First-principles data

NbCo2Cu (Fm-3m), (110) surface plane, slab thickness = 10.2 Å by HSE => work function 4.48 eV
Sc8Se3S3 (C2/m) by GGA-PBEsol => energy of formation -1.55 eV per atom
SrPd2InSi (P4/nmm), (100) surface plane, slab thickness = 6.5 Å by r²SCAN => density of states within about 0.2 eV of the Fermi level 0.481 states/eV per atom
chalcopyrite CuBS2, Ru incorporated on the Cu sublattice, 1 out of 10 by LDA (remark: doubtful) => calculated widest gap near the Fermi level 0.263 eV [lab value: CuBS2 (I-42d): optical gap 3.61 eV (at an unstated temperature, by diffuse reflectance, on a powder)]
InAu3 (Fm-3m) by PBEsol+SOC (remark: doubtful: it includes the strain energy of another functional's geometry) => energy of mixing from Au and In in the Im-3m structure -115.0 meV/atom
YCuOSe (P4/nmm), Pd incorporated on the Cu sublattice, 1 out of 8 by HSE => calculated widest gap near the Fermi level 2.033 eV, calculated gap between filled and empty levels 0.000 eV [lab value: undoped YCuOSe (P4/nmm): optical gap 2.58 eV (polycrystal, bulk)]
Ti6C3N2 (C2/m) by PET-OMat-S (machine-learned potential) => volume 10.9 Å³ per atom
Sn5Ge7 (P2), In incorporated on the Ge sublattice (site 4 of 4), 1 out of 14 by vdW-DF-cx (remark: doubtful: it includes the strain energy of another functional's geometry) => substitution energy 0.37 eV
stannite Cu2ZnGeS4 (I-42m), Ir substituting for Cu, 1 in 8 by GGA-PBEsol (remark: doubtful: the moment doesn't fit the electron count, so bands are partly filled on this k-mesh) => net spin moment of the cell 0.667 μB, largest spin moment on one atom 0.265 μB
Sc2VInN (P4/mmm) by r²SCAN => lattice constant a 4.492 Å, lattice constant c 4.052 Å
TaNb2C3 (P4/nmm), (100) surface, 6.3 Å film by r²SCAN => calculated band gap 0.00 eV
Ca5Au2 (C2/c), (001) surface plane, slab thickness = 3.8 Å by r2SCAN+D3(BJ)-ATM => work function 2.67 eV